With harmonic transition-state theory on optB88-vdW//rev-vdW-DF2, we obtain for CH3C* → CH3* + C* on Si-terminated Mo5Si3(110) (remark: the same calculation in rev-vdW-DF2 missed its lab check on barriers) a log10(k1/s⁻¹), forward step, T = 200 °C of -11.0, a log10(k1/s⁻¹), forward step, T = 300 °C of -6.8, a log10(k1/s⁻¹), forward step, T = 400 °C of -3.8 and a log10 kb (s⁻¹ per site, unit coverages) at 300 °C of 0.6.

With r2SCAN meta-GGA, we obtain for full-Heusler LiIrGa2 an a of 6.028 Å. In experiments on LiIrGa2 (Fm-3m), a = 6.004 Å (diffraction).

With HSE06 on r²SCAN geometries, we obtain for an O atom (neighbours Ga at 1.85 Å (which has 4 O), Zn at 1.92 Å (4 O), In at 2.09 Å (4 O); 2.61 Å from the defect) at an O vacancy (charge +1; the missing O was bonded to 2 In and 2 Zn; nearest metals Zn at 1.9 Å, In at 2.2 Å, In at 2.3 Å, Zn at 2.5 Å and Zn at 3.2 Å) in a-InGaZnO4 (cooling rate 270 K/ps) (remark: not checked against measurements; a learned potential made the glass; this form is never the stable one in HSE06) a ¹⁷O Fermi contact term of -90.0 MHz, a ¹⁷O HFC tensor principal value of least magnitude of -82.0 MHz, an oxygen-17 principal hyperfine parameter A of intermediate magnitude of -83.0 MHz and a principal ¹⁷O hyperfine coupling constant of largest magnitude of -105 MHz.

Calculations on the gas-phase reaction P(OH)2 → P(OH) + OH with a collision-limit estimate on PBE0-D3(BJ) (remark: not checked against measurements) yield a log10 of the upper limit to the high-pressure-limit rate constant (s⁻¹) at 200 °C of -26.1, a log10 of the upper limit to the high-pressure-limit rate constant (s⁻¹) at 300 °C of -18.6 and a log10 of the upper limit to the high-pressure-limit rate constant (s⁻¹) at 400 °C of -13.3.

Calculations on the gas-phase protolysis Ir(acac)(cod) + HCl → Ir(cod)Cl + Hacac (Hacac: acetylacetone (enol), acac: acetylacetonate, cod: 1,5-cyclooctadiene) with PW6B95-D3(BJ)//ωB97X-D3(BJ) (remark: the same calculation in ωB97M-V missed its lab check on transition metals' reaction enthalpies) yield a ΔHr(T = 298 K) of 59.7 kJ mol⁻¹.

Calculations on a Br atom (in BBr2; bonded to B) of reacted BBr3 (split into BBr2 (on Cu) and Br (on Cu)) on bare Cu(111) (coverage 1.14 per nm²) with r²SCAN ΔSCF on r²SCAN+rVV10 geometries (remark: its lab check passed, but had no case like this; other products may be lower) yield a Br 3d5/2 binding energy (referenced to the Fermi level, calibrated to one measured line) of 69.23 eV.

Calculations on Ca2Pd2In (C2/c) (r2SCAN structure, axes b < c < a) with r²SCAN + SOC + Boltzmann transport with a constant mean free path (remark: the same calculation in r2SCAN missed its lab check; the mean Hall coefficient's sign depends on the scattering that is assumed) yield a directional mean of the ordinary Hall coefficient for ωcτ ≪ 1 at 295 K (RH < 0 for electrons) of 1.32 ×10⁻¹⁰ m³/C.

Calculations on the gas-phase dissociative ionization e⁻ + AlH2(OH) → AlH(OH) + H⁺ + 2 e⁻ with ωB97M-V//ωB97X-D3(BJ) (remark: not checked against measurements) yield a thermochemical reaction threshold ΔE(0 K) of 17.09 eV.

With r²SCAN on HSE06 geometries, we obtain for a H_i center in cubic yttrium sesquioxide (charge 0, spin 1/2, about C3 symmetry, nucleus: O with 4 Y at 2.26 to 2.32 Å and 1 H at 2.44 Å, 2.44 Å from the atom with the most spin, mean of 3 alike) (remark: this charge is never the stable one) an electric quadrupole interaction constant eQV_zz/h of O-17 of -1.14 MHz and a net unpaired spin inside the atomic Voronoi polyhedron of 0.076 electrons.

Calculations on an O atom (bonded to 1 In, 1 Ga and 1 Zn; 3.11 Å from the defect) at an O vacancy holding two H (charge +2; as one H on metal and a hydroxyl; the missing O was bonded to 1 In, 1 Ga and 2 Zn; nearest metals Ga at 1.7 Å, Zn at 2.1 Å, Zn at 2.3 Å, In at 2.8 Å and Ga at 3.5 Å) in amorphous phase of In-Ga-Zn-O with 1:3:2 cation stoichiometry with LAK on r²SCAN geometries (remark: such values missed their lab check; a learned potential made the glass) yield a ¹⁷O quadrupolar coupling constant C_Q of 4.96 MHz.

With r²SCAN+rVV10, we obtain for one NH3 molecule in Si4O5N2 (amorphous) (at one cell's bottleneck, centred 2.31 Å from the nearest atom of the undisturbed glass, closest contact H to O 1.96 Å, at the transition state) (remark: a learned potential made the glass; one of the path's saddles is unconfirmed, so the barrier may be too low) a highest harmonic normal-mode frequency of the gas species with the glass network fixed of 3660 cm-1, a rigid-host harmonic frequency ω of guest mode 2 (in descending order of frequency) of 3600 cm-1, a 3rd highest harmonic frequency of the guest (host atoms fixed) of 3490 cm-1, a 4th highest harmonic vibrational wavenumber of the guest in the rigid glass of 1660 cm-1, a 5th highest harmonic vibrational wavenumber of the guest in the rigid glass of 1640 cm-1 and a 6th highest harmonic vibrational wavenumber of the guest in the rigid glass of 1050 cm-1.

With r2SCAN meta-GGA, we obtain for a V_O center in quartz (silicon(IV) oxide) (P3221) (charge +2) (remark: such values missed their lab check; the frozen core may make Si's shifts 10 to 20% too large) a Si 2p binding energy shift relative to defect-free bulk in the initial-state approximation (single atom 1.5 Å from the defect centre) of 2.38 eV, a Si 2p binding energy shift relative to defect-free bulk in the initial-state approximation (single atom 3.1 Å from the defect centre) of 1.43 eV, an initial-state Si 2p core-level binding-energy shift relative to the perfect crystal (single atom 3.2 Å from the defect center, lower value of the 2 inequivalent sites at that distance) of 1.36 eV, an initial-state Si 2p core-level shift (CLS, binding-energy scale) from pristine bulk for one atom in the shell 3.2 Å from the defect center, higher in value of the shell's 2 site classes of 1.49 eV, a Si 2p binding energy shift relative to defect-free bulk in the initial-state approximation (single atom 3.6 Å from the defect centre) of 3.05 eV and a Si 2p ΔBE (initial state, defective minus perfect crystal, 2-atom average at 4.4 Å from the defect center) of 2.23 eV.

With PBE0-D3(BJ)//ωB97X-D3(BJ), we obtain for the EI fragmentation RhH + e⁻ → H⁺ + Rh + 2e⁻ in the gas phase (remark: not checked against measurements; a ground state's spin is unsure; an atom's spin-orbit lowering may be too small) a thermochemical reaction threshold ΔE(0 K) of 16.44 eV.

Calculations on the electron-impact fragmentation of Ir(CO)(NH3) gas into the anion Ir(CO)⁻ and the cation NH3⁺ with B2GP-PLYP-D3(BJ)//ωB97X-D3(BJ) (remark: not checked against measurements; includes a large, rough spin-orbit shift) yield a thermochemical reaction threshold ΔE(0 K) of 10.40 eV.

Calculations on the gas-phase reaction Sc(N(CH3)2)3 → ScH(N(CH3)2)2 + CH3NCH2 with transition-state theory on r²SCAN-D4//PBE0-D3(BJ) with Lindemann falloff (remark: the same calculation in ωB97M-V missed its lab check on main-group rates; the saddle lies below the separated products) yield a log10 of an upper bound on the rate constant in s⁻¹ at 300 °C, in 100 Pa of N2 of 1.0.

With r2SCAN meta-GGA, we obtain for a Zr_i center in Zr4Al3 (P6/mmm) (having pushed one Al off its site) an Ω_rel (supercell size: 189 sites) of 31.7 Å³ and a d_min(defect–Al) of 2.78 Å.

With harmonic transition-state theory on rev-vdW-DF2, we obtain for the reaction CHC(a) → C2(a) + H(a) on δ-Ni2Si(100), Ni termination, b < a < c axis convention (remark: this method missed its lab check on barriers) a log10(k1/s⁻¹), forward step, T = 200 °C of 4.5, a log10(k1/s⁻¹), forward step, T = 300 °C of 5.9, a log10(k1/s⁻¹), forward step, T = 400 °C of 6.9 and a log10 kb (s⁻¹ per site, unit coverages) at 300 °C of 8.5.

Calculations on the reaction O-SiMe3* + H2O → O-H* + SiMe3(OH) (inhibitor's displacement; following O-H* + SiMe3(NMe2) → O-SiMe3* + HNMe2; the grafted Si is bonded to one O of the surface) on hydroxyl-covered α-Al2O3(0001) surface bearing 15.3 bridging OH groups nm⁻² (1.37 nm² cell) with ωB97M-V//r²SCAN+rVV10 (remark: not checked against measurements) yield a pre-reaction adsorption energy, negative when bound of -0.62 eV and a reaction energy at the most stable site found, from separated reactants to separated products of 0.17 eV.

Calculations on an O vacancy with added 2 H near the interface of amorphous HfO2 on amorphous In2O3 (1.0 Å into the amorphous HfO2 from interface 1) with r2SCAN meta-GGA (remark: one site in one model; one charge is only metastable; the passivant doesn't stay bonded at the defect; the same calculation in HSE06 missed its lab check) yield a +4/+2 CTL referenced to the VBM of amorphous In2O3 of 1.64 eV.

Calculations on NEt3 adsorbed on amorphous HfO2 with 6.7 OH per nm² (coverage 0.84 per nm², intact) with ωB97M-V//r²SCAN+rVV10 (remark: not checked against measurements; one small patch, and a learned potential made the glass) yield an electronic adsorption energy ΔE_ads, exothermic negative of -1.24 eV.

Calculations on the gas-phase reaction RhI3 + NH3 → RhI2(NH2) + HI with transition-state theory on CCSD(T)//PBE0-D3(BJ) (remark: not checked against measurements; the saddle lies below the separated products; a ground state's spin is unsure; the barrier from the reactants' complex may be much higher) yield a base-10 logarithm of the per-molecule reaction rate in s⁻¹ at 200 °C and p(co-reactant) = 100 Pa of -3.6, a base-10 logarithm of the per-molecule reaction rate in s⁻¹ at 300 °C and p(co-reactant) = 100 Pa of -2.4 and a base-10 logarithm of the per-molecule reaction rate in s⁻¹ at 400 °C and p(co-reactant) = 100 Pa of -1.5.

With rev-vdW-DF2, we obtain for Mn on Mo's site in free-standing monolayer 2H-MoSe2 (remark: its spin or shape changed in this method; not checked against measurements) a formation energy when neutral (from α-Mn and bcc Mo) of 1.61 eV.

With ωB97M-V/SMD//B3LYP-D4, we obtain for the intermediate in the aqueous oxidation of the Si-Si bond of SiH(OSiH3)(SiH3)-SiH3 (a cluster model of silicon's native oxide) by HO2⁻ (3 further explicit waters, etchant at 1 mol/L, multistep oxidation; at this point: adduct) a Si-Si Wiberg bond order (bond to the leaving group) of 0.94, a net atomic charge of the silicon centre from intrinsic atomic orbitals of 0.71 e and a leaving Si atom charge (IAO) of 0.31 e.

Calculations on the isolated neutral V–Zr diatomic system (lowest electronic state found, classical scattering by the repulsive part of the potential, V striking Zr at rest, by laboratory energy) with scalar-relativistic r²SCAN (remark: not checked against measurements) yield a nuclear stopping power per unit atomic number density at 156 eV of 267 eV Å², a nuclear stopping power per unit atomic number density at 468 eV of 513 eV Å², a nuclear stopping power per unit atomic number density at 1558 eV of 945 eV Å² and a nuclear stopping power per unit atomic number density at 4675 eV of 1420 eV Å².